Computed values

When Al2SiO5 (P-1) is measured, a = 7.12, b = 7.848, c = 5.574 Å (single crystal, single-crystal X-ray diffraction, on the paper's own axes). When unstrained Al2SiO5 (kyanite, P-1) is measured, the density is 3.6 g/cm³ (specific gravity). We ran DFT (r2SCAN) on kyanite (Al₂SiO₅) (P1̄) (under uniaxial strain of +3% in the [001] direction) and found that its lattice constant a is 5.529 angstrom, its cell length b is 7.100 angstrom, its unit cell dimension c is 8.085 angstrom, its D_calc is 3.612 g cm⁻³, its mean distance to the closest neighbouring atom is 1.725 angstrom and its shortest Si–X distance (X in the first shell) is 1.626 angstrom.

When Mo₂Cr₂CN₃ (P3m1) is calculated with DFT (PBEsol), the lattice constant a is 2.794 angstrom, the unit cell dimension c is 10.66 angstrom, the D_calc is 8.065 g cm⁻³ and the mean distance to the closest neighbouring atom is 2.071 angstrom.

We ran DFT (PBE) on BaSrNb2O6 (P4/mmm) and found that its lattice constant a is 4.097 angstrom, its unit cell dimension c is 8.169 angstrom, its D_calc is 6.135 g cm⁻³, its mean distance to the closest neighbouring atom is 2.206 angstrom, its shortest O–X distance (X in the first shell) is 2.013 angstrom and its longest O–neighbour distance in the first coordination sphere is 2.071 angstrom.

When Ca₅As₃H (P6₃/mcm) (ε_biax = +1% in the (0001) plane) is calculated with DFT (PBEsol), the lattice constant a is 8.475 angstrom, the unit cell dimension c is 6.498 angstrom, the D_calc is 3.501 g cm⁻³, the mean distance to the closest neighbouring atom is 2.828 angstrom, the shortest Ca–X distance (X in the first shell) is 2.651 angstrom and the longest Ca–neighbour distance in the first coordination sphere is 3.635 angstrom.

When TaMoS₃Se (P3m1) (ε_biax = +1% in the (0001) plane) is calculated with PBE+D3(BJ), the lattice constant a is 3.289 angstrom, the unit cell dimension c is 12.16 angstrom, the D_calc is 6.590 g cm⁻³, the mean distance to the closest neighbouring atom is 2.463 angstrom, the shortest Mo–X distance (X in the first shell) is 2.432 angstrom and the longest Mo–neighbour distance in the first coordination sphere is 2.432 angstrom.

When ordered GaP₀.₇₅As₀.₂₅ (Amm2) (under uniaxial strain of +0.75% in the [100] direction) is calculated with DFT (PBEsol), the lattice constant a is 3.915 angstrom, the cell length b is 7.768 angstrom, the unit cell dimension c is 10.94 angstrom, the D_calc is 4.459 g cm⁻³, the mean distance to the closest neighbouring atom is 2.366 angstrom and the shortest P–X distance (X in the first shell) is 2.351 angstrom.

We ran DFT (PBE) on Ca₂CdGe (Fmmm) and found that its lattice constant a is 7.933 angstrom, its cell length b is 10.15 angstrom, its unit cell dimension c is 10.19 angstrom, its D_calc is 4.294 g cm⁻³ and its mean distance to the closest neighbouring atom is 3.180 angstrom.

When ZrNbCN (P4mm) (under uniaxial strain of -3% in the [001] direction) is calculated with DFT (PBE), the lattice constant a is 3.235 angstrom, the unit cell dimension c is 17.63 angstrom, the D_calc is 7.567 g cm⁻³, the mean distance to the closest neighbouring atom is 2.190 angstrom, the shortest Nb–X distance (X in the first shell) is 2.158 angstrom and the longest Nb–neighbour distance in the first coordination sphere is 2.288 angstrom.

When SmVSb3 (Pbcm) is calculated with DFT (PBE), the lattice constant a is 13.06 angstrom, the cell length b is 6.279 angstrom and the unit cell dimension c is 6.035 angstrom.

Experimentally, unstrained NbN (phase not stated) has a density of 8.41 g/cm³ (X-ray). Experimentally, unstrained NbN (δ', anti-NiAs type, P63/mmc) has a = 2.968, c = 5.535 Å (nominal formula, NbNx). We ran DFT (PBE) on δ′-niobium mononitride (P6₃/mmc) (ε_biax = +1.6% in the (0001) plane) and found that its lattice constant a is 3.030 angstrom, its unit cell dimension c is 5.523 angstrom, its D_calc is 8.087 g cm⁻³, its mean distance to the closest neighbouring atom is 2.229 angstrom, its shortest Nb–X distance (X in the first shell) is 2.229 angstrom and its longest Nb–neighbour distance in the first coordination sphere is 2.229 angstrom.

When PdNi₃Si₄ (Pm) (under uniaxial strain of -1% in the [001] direction) is calculated with DFT (PBEsol), the lattice constant a is 5.214 angstrom, the cell length b is 3.411 angstrom, the unit cell dimension c is 5.614 angstrom, the D_calc is 6.566 g cm⁻³, the mean distance to the closest neighbouring atom is 2.295 angstrom and the shortest Si–X distance (X in the first shell) is 2.233 angstrom.

When TiSnS₄ (Pc) (ε_biax = +1.2% in the (001) plane) is calculated with DFT (PBEsol), the lattice constant a is 6.009 angstrom, the cell length b is 6.381 angstrom, the unit cell dimension c is 6.109 angstrom, the D_calc is 4.233 g cm⁻³, the mean distance to the closest neighbouring atom is 2.455 angstrom and the shortest Ti–X distance (X in the first shell) is 2.377 angstrom.

We ran DFT (r2SCAN) on TaNb₄CrN₆ (P3m1) and found that its lattice constant a is 2.925 angstrom, its unit cell dimension c is 16.92 angstrom, its D_calc is 9.123 g cm⁻³, its mean distance to the closest neighbouring atom is 2.189 angstrom, its shortest Nb–X distance (X in the first shell) is 2.204 angstrom and its longest Nb–neighbour distance in the first coordination sphere is 2.228 angstrom.

We ran DFT (LDA) on RhCu₂Al₆ (I4/mmm) (at 3 gigapascals) and found that its lattice constant a is 4.008 angstrom, its unit cell dimension c is 17.08 angstrom, its D_calc is 4.744 g cm⁻³ and its mean distance to the closest neighbouring atom is 2.452 angstrom.

When In₂GaP₃ (I4̄m2) (ε_biax = -3% in the (110) plane) is calculated with DFT (PBEsol), the lattice constant a is 4.049 angstrom, the unit cell dimension c is 16.74 angstrom, the D_calc is 4.755 g cm⁻³, the mean distance to the closest neighbouring atom is 2.437 angstrom, the shortest Ga–X distance (X in the first shell) is 2.374 angstrom and the longest Ga–neighbour distance in the first coordination sphere is 2.374 angstrom.

We ran DFT (PBE) on ordered Ta₀.₅Nb₀.₅P (Imm2) and found that its lattice constant a is 3.331 angstrom, its cell length b is 3.346 angstrom, its unit cell dimension c is 11.43 angstrom, its D_calc is 8.752 g cm⁻³ and its mean distance to the closest neighbouring atom is 2.537 angstrom.

As measured, unstrained Lu8Te (P-62m) has a = 9, c = 3.687 Å (diffraction). We ran DFT (r2SCAN) on Lu₈Te (P6̄2m) (under uniaxial strain of -3% in the [112̄0] direction) and found that its lattice constant a is 8.936 angstrom, its unit cell dimension c is 3.713 angstrom, its D_calc is 10.07 g cm⁻³, its mean distance to the closest neighbouring atom is 3.167 angstrom, its shortest Te–X distance (X in the first shell) is 3.054 angstrom and its longest Te–neighbour distance in the first coordination sphere is 3.713 angstrom.

When Pb₂TiSnO₆ (Pmm2) (ε_biax = +1.2% in the (001) plane) is calculated with DFT (PBEsol), the lattice constant a is 4.045 angstrom, the cell length b is 8.024 angstrom, the unit cell dimension c is 4.095 angstrom, the D_calc is 8.458 g cm⁻³, the mean distance to the closest neighbouring atom is 2.052 angstrom and the shortest O–X distance (X in the first shell) is 1.769 angstrom.

We ran DFT (PBEsol) on TaNbO₅ (P2/m) and found that its lattice constant a is 5.650 angstrom, its cell length b is 3.549 angstrom, its unit cell dimension c is 12.01 angstrom, its D_calc is 4.881 g cm⁻³, its mean distance to the closest neighbouring atom is 1.856 angstrom and its conventional unit-cell parameter β is 90.01 deg.

We ran DFT (PBEsol) on VW₂CN₂ (Cm) (ε_biax = +1.5% in the (010) plane) and found that its lattice constant a is 7.505 angstrom, its cell length b is 2.820 angstrom, its unit cell dimension c is 5.706 angstrom, its D_calc is 12.91 g cm⁻³, its mean distance to the closest neighbouring atom is 2.138 angstrom and its shortest C–X distance (X in the first shell) is 2.158 angstrom.

We ran DFT (PBE) on CdZnGa₄O₈ (C2/m) (ε_biax = -1% in the (001) plane) and found that its lattice constant a is 10.31 angstrom, its cell length b is 6.089 angstrom, its unit cell dimension c is 6.007 angstrom, its D_calc is 6.189 g cm⁻³, its mean distance to the closest neighbouring atom is 1.953 angstrom and its shortest Zn–X distance (X in the first shell) is 2.091 angstrom.

When Ti₇Cu₃Al₄ (P4mm) is calculated with DFT (PBE), the lattice constant a is 2.814 angstrom, the unit cell dimension c is 27.23 angstrom, the D_calc is 4.881 g cm⁻³ and the mean distance to the closest neighbouring atom is 2.754 angstrom.

We ran DFT (PBE) on VWC (Pmn2₁) (under uniaxial strain of +0.8% in the [100] direction) and found that its lattice constant a is 2.983 angstrom, its cell length b is 5.157 angstrom, its unit cell dimension c is 4.607 angstrom, its D_calc is 11.57 g cm⁻³, its mean distance to the closest neighbouring atom is 2.053 angstrom and its shortest V–X distance (X in the first shell) is 2.021 angstrom.

Experiment gives NaNiO2 (monoclinic low-temperature form, C2/m) at ambient pressure a density of 4.72 g/cm³. Experiment gives NaNiO2 (rhombohedral high-temperature form, CsCl2I type, R-3m) at ambient pressure a = 2.96, c = 15.77 Å (high-temperature form, stable above about 220 C, X-ray diffraction). When rhombohedral sodium nickelate (at 5 gigapascals) is calculated with DFT (PBE), the lattice constant a is 2.961 angstrom, the unit cell dimension c is 15.43 angstrom, the D_calc is 4.834 g cm⁻³, the mean distance to the closest neighbouring atom is 2.065 angstrom and the mean Ni-site bond distance (CN = 6) is 1.977 angstrom.

When Mn₃Bi₂O₈ (Cmce) is calculated with PBE+U, the lattice constant a is 6.390 angstrom, the cell length b is 11.54 angstrom and the unit cell dimension c is 9.202 angstrom.

When Si₅C₃Ge₂ (R3m) (ε_biax = +1% in the (0001) plane) is calculated with DFT (PBE), the lattice constant a is 3.320 angstrom, the unit cell dimension c is 44.33 angstrom, the D_calc is 3.788 g cm⁻³, the mean distance to the closest neighbouring atom is 2.005 angstrom, the shortest C–X distance (X in the first shell) is 1.897 angstrom and the longest C–neighbour distance in the first coordination sphere is 1.998 angstrom.

When Li₄CuAsF₃ (P6/mmm) is calculated with DFT (PBEsol), the lattice constant a is 5.163 angstrom, the unit cell dimension c is 4.922 angstrom, the D_calc is 3.263 g cm⁻³, the mean distance to the closest neighbouring atom is 1.987 angstrom, the shortest As–X distance (X in the first shell) is 2.461 angstrom and the longest As–neighbour distance in the first coordination sphere is 2.461 angstrom.

We ran DFT (r2SCAN) on ScAlN2 (C2/m) and found that its lattice constant a is 15.76 angstrom, its cell length b is 3.033 angstrom, its unit cell dimension c is 5.286 angstrom, its D_calc is 4.173 g cm⁻³, its mean distance to the closest neighbouring atom is 2.106 angstrom and its conventional unit-cell parameter β is 109.2 deg.

We ran DFT (PBE) on ordered Hf₀.₆Ti₀.₄N (C2/m) (ε_biax = +1.5% in the (100) plane) and found that its lattice constant a is 10.35 angstrom, its cell length b is 3.197 angstrom, its unit cell dimension c is 7.812 angstrom, its D_calc is 10.39 g cm⁻³, its mean distance to the closest neighbouring atom is 2.192 angstrom and its shortest Hf–X distance (X in the first shell) is 2.226 angstrom.

We ran DFT (PBE) on ordered HgSe₀.₅Te₀.₅ (R3̄m) (at 1 gigapascals) and found that its lattice constant a is 4.192 angstrom, its unit cell dimension c is 20.69 angstrom, its D_calc is 9.616 g cm⁻³, its mean distance to the closest neighbouring atom is 2.944 angstrom, its shortest Se–X distance (X in the first shell) is 2.915 angstrom and its longest Se–neighbour distance in the first coordination sphere is 2.915 angstrom.

We ran DFT (r2SCAN) on cubic potassium germanium iodide and found that its lattice constant a is 5.878 angstrom, its D_calc is 4.026 g cm⁻³ and its mean distance to the closest neighbouring atom is 3.183 angstrom.

When Y₂FeSi₃ (P6₃/mmc) is calculated with DFT (PBE), the lattice constant a is 8.057 angstrom and the unit cell dimension c is 7.918 angstrom.